{"formula": "HfTi2V2N5", "sg": "R3m", "case": "+1.6% biaxial strain in the (0001) plane, other dimensions held", "xc": "SevenNet-l3i5 (machine-learned potential)", "energy relative to the unstrained structure [meV per atom]": 10.77, "mean biaxial stress (tension positive) [GPa]": 10.49}
{"formula": "ordered W0.5Mo0.5O3", "sg": "Cmm2", "case": "+1.5% uniaxial strain along [001]", "xc": "r²SCAN", "energy relative to the unstrained structure [meV per atom]": 0.728, "longitudinal stress in uniaxial tension (+) or compression (−) [GPa]": 1.258}
{"formula": "SbTaCl8", "sg": "P2/m", "xc": "PBE+D3(BJ)", "V/N [Å3/atom]": 26.9}
{"formula": "InSbTeSe", "sg": "Ima2", "xc": "GGA-PBEsol", "formation enthalpy [eV per atom]": -0.11}
{"formula": "GeBi4Te7", "sg": "P-3m1", "xc": "r²SCAN", "hole effective mass (harmonic mean over directions) [m_0]": 0.084}
{"formula": "zinc-blende GaSb", "sg": "F-43m", "measured": "band gap 0.75 eV (zincblende, 300 K, direct)", "xc": "GW (G0W0 from PBE)", "calculated energy band gap [eV]": 1.02}
{"formula": "NaLaTi2O6", "sg": "P4/mmm", "case": "+2% biaxial strain in the (110) plane", "xc": "r²SCAN", "V/N [Å3/atom]": 12.0}
{"formula": "hcp Cd", "sg": "P63/mmc", "case": "+2% biaxial strain in the (0001) plane", "xc": "MACE-MPA-0 (machine-learned potential)", "remark": "without LO-TO splitting", "highest optical phonon frequency at Γ [cm-1]": 100}
{"formula": "HfSi5N8", "sg": "Pm", "xc": "GFN1-xTB (tight binding)", "transverse acoustic velocity vT in polycrystalline form [km/s]": 3.584, "Debye temperature from elastic constants [K]": 523.6}
{"formula": "CdZnSi2O6", "sg": "R3", "case": "+1.5% uniaxial strain along [1-100]", "xc": "GGA-PBEsol", "calculated energy band gap [eV]": 2.97}
{"formula": "Ta2NbN3", "sg": "P-62m", "xc": "GGA-PBEsol", "V/N [Å3/atom]": 11.2}
{"formula": "Ga4P3N", "sg": "Cm", "case": "+1.2% biaxial strain in the (010) plane", "xc": "SevenNet-l3i5 (machine-learned potential)", "energy relative to the unstrained structure [meV per atom]": 2.333, "mean biaxial stress (tension positive) [GPa]": 1.676}
{"formula": "Ba3Sn2Te7", "sg": "I4/mmm", "case": "at 2 GPa", "xc": "r²SCAN", "calculated energy band gap [eV]": 0.00}
{"formula": "GeSn2N4", "sg": "P21/m", "case": "+3% uniaxial strain along [001], other dimensions held", "xc": "GGA-PBEsol", "remark": "doubtful: the gap is so narrow that the bands may be inverted", "hole effective mass (harmonic mean over directions) [m_0]": 4.005}
{"formula": "2H-Ag", "measured": "volume 17.81 Å³/atom (diffraction)", "xc": "GGA-PBEsol", "V/N [Å3/atom]": 16.7}
{"formula": "FePtNi6", "sg": "Pmm2", "case": "-1% biaxial strain in the (001) plane", "xc": "MACE-MPA-0 (machine-learned potential)", "V/N [Å3/atom]": 11.6}
{"formula": "BaPbZr2O6", "sg": "Amm2", "case": "-2.4% biaxial strain in the (001) plane", "xc": "PET-OMat-S (machine-learned potential)", "energy relative to the unstrained structure [meV per atom]": 12.95, "mean biaxial stress (tension positive) [GPa]": -5.378}
{"formula": "Zr2N2O", "sg": "I4/mmm", "xc": "SCAN", "remark": "doubtful", "hole effective mass (harmonic mean over directions) [m_0]": 0.668}
{"formula": "AlB3N4", "sg": "C2/m", "case": "-1% biaxial strain in the (001) plane", "xc": "r2SCAN+rVV10", "remark": "doubtful: the cell may not be fully relaxed", "average electron effective mass [m_0]": 0.97}
{"formula": "CuBiO2", "sg": "P4mm", "case": "at 4 GPa", "xc": "GGA-PBEsol", "V/N [Å3/atom]": 13.2}
{"formula": "Te", "sg": "C2/m", "measured": "Te (P3221): volume 33.77 Å³/atom (diffraction)", "xc": "r²SCAN", "V/N [Å3/atom]": 32.7}
{"formula": "ordered InSe0.5S0.5", "case": "two-dimensional structure", "xc": "GGA-PBEsol", "calculated direct gap Eg,dir [eV]": 1.836}
{"formula": "beta-quartz SiO2", "case": "+1.2% biaxial strain in the (0001) plane", "measured": "unstrained SiO2 (P6222): volume 13.23 Å³/atom (diffraction)", "xc": "PET-OMAD-S (machine-learned potential)", "V/N [Å3/atom]": 14.0}
{"formula": "spinel FeCr2S4", "case": "at 5 GPa", "measured": "FeCr2S4 (Fd-3m): net moment 0.269 μB/atom (at 4.2 K, by magnetometry, on a single crystal)", "xc": "GGA-PBEsol", "magnetic moment per atom [Bohr magnetons per atom]": 0.29}